Calculated properties

Task: estimate the r2SCAN+rVV10 result for monoclinic ordered PdSe₀.₅S₁.₅ (P2₁).
Answer: cell volume per atom 19.8 A^3/atom

Q: What does SevenNet-0 (machine-learned potential) give for cubic PtTi₃O (Pm3̄m)?
A: The ΔEf is -1.30 eV atom⁻¹.

Q: What does r2SCAN give for α′-InAg₃ (Pm3̄m)?
A: The cell volume per atom is 18.4 A^3/atom.
In the lab, it shows a volume of 17.79 Å³/atom (diffraction).

Q: What does vdW-DF2 give for monoclinic Mg₂Sr₃P₄ (C2/m) (+2% equibiaxial strain in (100), other strain components zero)?
A: The energy difference ΔE with respect to the unstrained lattice is 6.751 meV atom⁻¹ and the average in-plane stress (σxx + σyy)/2 (tensile > 0) is 2.048 GPa.

Task: estimate the SevenNet-0 (machine-learned potential) result for orthorhombic Al₅GaCo₆ (Cmmm) (+1% equibiaxial strain in (001), other strain components zero).
Answer: energy difference ΔE with respect to the unstrained lattice 2.897 meV atom⁻¹ and average in-plane stress (σxx + σyy)/2 (tensile > 0) 3.924 GPa

Task: estimate the HSE06@PBE result for cubic Rb₃SbBr₆ (Fm3̄m).
Answer: calculated band gap Eg 3.59 eV

Q: What does rVV10 give for trigonal W₃TaS₇Te (P3m1)?
A: The DOS within ~0.4 eV of EF is 0.226 states/eV per atom, the VRH shear modulus G is 33.36 GPa, the isotropic Young's modulus in the Voigt–Reuss–Hill (VRH) scheme is 83.66 GPa, the C11 is 200.1 GPa, the C12 is 50.64 GPa and the C13 is 12.75 GPa.

Q: What does PBEsol give for tetragonal PtCoSi (P4/nmm) (-2.25% [001] uniaxial strain)?
A: The DOS within ~0.2 eV of EF is 0.764 states/eV per atom, the energy difference ΔE with respect to the unstrained lattice is 3.964 meV atom⁻¹ and the uniaxial stress (+ tensile, − compressive) is -4.711 GPa.

Task: estimate the PBEsol result for tetragonal Zn₃Cr (I4/mmm) (AFM stacking of FM (110) layers).
Answer: DOS within ~0.4 eV of EF 0.576 states/eV per atom, maximum local spin moment 2.638 Bohr magnetons and energy referenced to the state obtained from a ferromagnetic (FM) initial guess 14.57 meV per Cr atom

Q: What does PBEsol give for Ag2Te2Se (C2/m) (-1.5% biaxial strain in the (001) plane)?
A: The cell volume per atom is 24.8 A^3/atom.

Task: estimate the PET-OMat-S (machine-learned potential) result for orthorhombic SrGe₄Se₄S (Immm).
Answer: lowest optical phonon frequency at Γ (imaginary shown as negative) -121.4 1/cm

Task: estimate the HSE06+D3 result for orthorhombic CI₂Se₄ (Pna2₁).
Answer: cell volume per atom 31.9 A^3/atom

Q: What does OFR2 give for cubic AlFeMnW (F4̄3m)?
A: The ΔEf is -0.26 eV atom⁻¹.

Q: What does HSE06 give for Mn2IrN (P-6m2) (remark: doubtful: it includes the strain energy of another functional's geometry)?
A: The ΔEf is 0.76 eV atom⁻¹.

Q: What does r2SCAN give for cubic Pt₇Co (Fm3̄m) ((001) in-plane biaxial strain of +2%) (remark: doubtful)?
A: The DOS within ~0.2 eV of EF is 0.979 states/eV per atom.

Q: What does MACE-MPA-0 (machine-learned potential) give for rhombohedral MoTiN₂ (R3̄m)?
A: The ΔEf is -0.98 eV atom⁻¹.

Task: estimate the PBEsol result for orthorhombic MnTa₅ (Cmmm) ((001) in-plane biaxial strain of -4.5%).
Answer: DOS within ~0.2 eV of EF 0.988 states/eV per atom, energy difference ΔE with respect to the unstrained lattice 70.65 meV atom⁻¹ and average in-plane stress (σxx + σyy)/2 (tensile > 0) -15.92 GPa

Q: What does PET-OMat-S (machine-learned potential) give for orthorhombic Co₂FeB₄ (Immm)?
A: The ΔEf is -0.25 eV atom⁻¹.

Task: estimate the MEAM (force field) result for α-chromium ((001) in-plane biaxial strain of +0.5%).
Answer: cell volume per atom 12.0 A^3/atom
Measurements on unstrained Cr (Im-3m) find a volume of 11.99 Å³/atom (diffraction).

Q: What does PET-OMat-S (machine-learned potential) give for orthorhombic Ti₂P (Pnma) (remark: without LO-TO splitting)?
A: The maximum zone-center phonon frequency (no LO-TO splitting) is 440 1/cm.

Q: What does r2SCAN give for cubic HgKRbTe (F4̄3m) (remark: without LO-TO splitting)?
A: The maximum zone-center phonon frequency (no LO-TO splitting) is 98 1/cm.

Task: estimate the r2SCAN result for C40 niobium disilicide.
Answer: ρ 5.667 g cm⁻³, mean distance to the closest neighbouring atom 2.576 Å, lattice parameter along the a axis 4.796 Å, length of lattice vector c 6.579 Å and shortest Nb nearest-neighbor distance 2.612 Å
In experiments on it, the density is 5.6 g/cm³ (hexagonal) and a = 4.785, c = 6.576 Å (CrSi2 type (C40), X-ray diffraction).

Q: What does HLE17 give for wolframite-type InVO4 (P2/c) (+1% biaxial strain in the (100) plane)?
A: The calculated band gap Eg is 1.61 eV.

Q: What does r2SCAN+D3(BJ) give for triclinic Sn₄H₆Cl₁₀Ge₄ (P1̄) (remark: doubtful)?
A: The hole eff. mass (directional harmonic avg.) is 4.114 m₀.